DFT results

Formula & Functional & Volume [Å³ per atom] & experiment \\
\hline
vulcanite (CuTe) & PBE+D3(BJ) & 21.2 & volume = 21.37 Å³/atom (diffraction) \\
4H-SiC & PET-MAD-S 1.6+D3(BJ) (machine-learned potential) & 10.2 & SiC (R3m): volume = 10.35 Å³/atom (diffraction) \\